- WICl2 (C2, monoclinic): r²SCAN+U+rVV10 formation energy -0.71 eV/atom
- PbLa2Se4 (I-42d, tetragonal): r²SCAN with spin-orbit coupling spin splitting at the valence edge in r2SCAN 20 meV, spin splitting at the conduction edge in r2SCAN 19 meV, valley splitting of the valence edge in r2SCAN 20 meV
- Zr3I5Cl (P21/m, monoclinic): r²SCAN+rVV10 volume 30.8 Å³/atom
- Ni3Zn2Al (P-3m1): GGA-PBE volume 12.1 Å³/atom
- KNi2F5 (C2/m, monoclinic): HSE06 theoretical least direct gap 6.24 eV
- BaFe2O4 (I422): GGA-PBE theoretical band gap 1.19 eV
- CsNaTe (P4/nmm, tetragonal): HSE06, on r²SCAN's cells HSE06 gap's slope with pressure 193.1 meV per GPa
- RuMo2Se4 (P-1, triclinic): GGA-PBEsol volume 20.7 Å³/atom
- Rb2PdUO5 (P4/mmm): HSE06 theoretical band gap 2.41 eV
- BaGa2O4 (P6322, hexagonal): r²SCAN net magnetic moment 0.00 μB/atom
- NiInF6 (P-1, triclinic): r²SCAN+U density 4.83 g/cm³, energy above competing phases 23 meV/atom
- gamma''-NbNi3 (I4/mmm): the RPA on formation and cohesion (on PBEsol's orbitals) formation energy by the RPA -0.27 eV per atom; vs experiment: NbNi3 (δ): formation enthalpy -130 kJ/mol, or -0.33 eV/atom
- BaZn2(PO4)2 (C2, monoclinic), non-spin-polarized: r²SCAN density 4.10 g/cm³, cohesive energy 5.14 eV/atom
- Ni2BeSi2 (P-3m1, trigonal): GGA-PBE net magnetic moment 0.00 μB/atom
- YCrS3 (Pnma, orthorhombic): r²SCAN formation energy -1.71 eV/atom
- hexagonal NiSe: GGA-PBE shear modulus 23 GPa, Young's modulus 65 GPa
- CsNaH2Se2 (I4/m, tetragonal): derived from G0W0 with the Bethe-Salpeter equation (from r²SCAN) theoretical mismatch between the optical gap and 3.1 eV 1.37 eV
- Sc3Pt4Al2 (P-62m, hexagonal): r²SCAN density 10.15 g/cm³, cohesive energy 5.68 eV/atom, states at Fermi level 0.72 per eV per atom
- CePa2O7 (R-3m, rhombohedral): r²SCAN+U net magnetic moment 0.00 μB/atom
- RbSnF3 (P63mc, hexagonal): HSE06 theoretical least direct gap 5.66 eV
- TlPbF3 (Pna21): r²SCAN+rVV10 formation energy -2.26 eV/atom
- Sr2Hf2Ta2O11 (P-1, triclinic), compare: mixture: PBEsol against the same mixture energy in PBEsol above the mixture of its competing phases 25 meV per atom
- Be2B2O3 (I41/amd, tetragonal): r²SCAN shear modulus 149 GPa, Young's modulus 363 GPa
- Nb2ReIr (Fm-3m, cubic): r²SCAN formation energy -0.28 eV/atom
- CuCrF6 (R-3, rhombohedral), transition: Curie: LDA linear response, Monte Carlo Curie temperature by linear response 430 K
- Ti5SnC3S (R3m, rhombohedral): r²SCAN density 5.46 g/cm³, energy above competing phases 9 meV/atom, cohesive energy 6.35 eV/atom, states at Fermi level 0.33 per eV per atom
- RbNaCu2O4 (Pmmn, orthorhombic): r²SCAN+rVV10 formation energy -1.14 eV/atom
- ZnAl2Se4 (Pm): HSE06 theoretical band gap 2.06 eV; vs experiment: ZnAl2Se4 (I-4): band gap 3.52 eV (13 K, optical energy gap)
- KCuMn2S3 (Fmmm): GGA-PBE volume 22.1 Å³/atom
- SOF2 (Pnma, orthorhombic): r²SCAN+D4 theoretical band gap 5.16 eV
- LaCoRuAs2 (Cccm, orthorhombic): r²SCAN volume 18.3 Å³/atom
- Sc2Cu8Be9 (R-3m, rhombohedral): r²SCAN density 5.46 g/cm³, cohesive energy 4.05 eV/atom, states at Fermi level 0.398 per eV per atom